{"compound": "Cu₂VGe", "space_group": "P4/mmm", "method": "DFT (r2SCAN)", "mean atomic volume [Å3/atom]": 13}
{"compound": "Y2V2Co15", "space_group": "R-3m", "method": "DFT (r2SCAN)", "mean atomic volume [Å3/atom]": 13}
{"compound": "RuBrCl₂", "space_group": "Ama2", "method": "r2SCAN+rVV10", "mean atomic volume [Å3/atom]": 24}
{"compound": "K₂Pu₂HfTe₆", "space_group": "C2/m", "method": "r2SCAN+rVV10", "mean atomic volume [Å3/atom]": 37}
{"compound": "HfTi₃In₃", "space_group": "P6₃/m", "method": "DFT (r2SCAN)", "mean atomic volume [Å3/atom]": 20}
{"compound": "RbC8", "space_group": "Fddd", "method": "DFT (r2SCAN)", "mean atomic volume [Å3/atom]": 13}
{"compound": "Sc₃PTe", "space_group": "P2₁/m", "method": "DFT (r2SCAN)", "mean atomic volume [Å3/atom]": 22}
{"compound": "Sc₄CoRh", "space_group": "C2/c", "method": "DFT (r2SCAN)", "mean atomic volume [Å3/atom]": 20}
{"compound": "Pd₃Cd", "space_group": "I4/mmm", "method": "DFT (r2SCAN)", "mean atomic volume [Å3/atom]": 16}
{"compound": "SrZn₂Sn₂", "space_group": "I4/mmm", "method": "DFT (r2SCAN)", "mean atomic volume [Å3/atom]": 24}
{"compound": "Sn₂SeBrCl", "space_group": "P2/c", "method": "r2SCAN+rVV10", "mean atomic volume [Å3/atom]": 31}
{"compound": "Sr₂CuAl₂", "space_group": "Immm", "method": "DFT (r2SCAN)", "mean atomic volume [Å3/atom]": 26}
{"compound": "PdTiO4", "space_group": "Cmmm", "method": "DFT (r2SCAN)", "mean atomic volume [Å3/atom]": 11}
{"compound": "CaMgSi", "space_group": "Pnma", "method": "DFT (r2SCAN)", "mean atomic volume [Å3/atom]": 23, "observed": "volume 22.93 Å³/atom (296 K, diffraction)"}
{"compound": "Zr₄Ga₂CN", "space_group": "P3̄m1", "method": "DFT (r2SCAN)", "mean atomic volume [Å3/atom]": 17}
{"compound": "Mo₃Cr₃B₄", "space_group": "Amm2", "method": "DFT (r2SCAN)", "mean atomic volume [Å3/atom]": 10}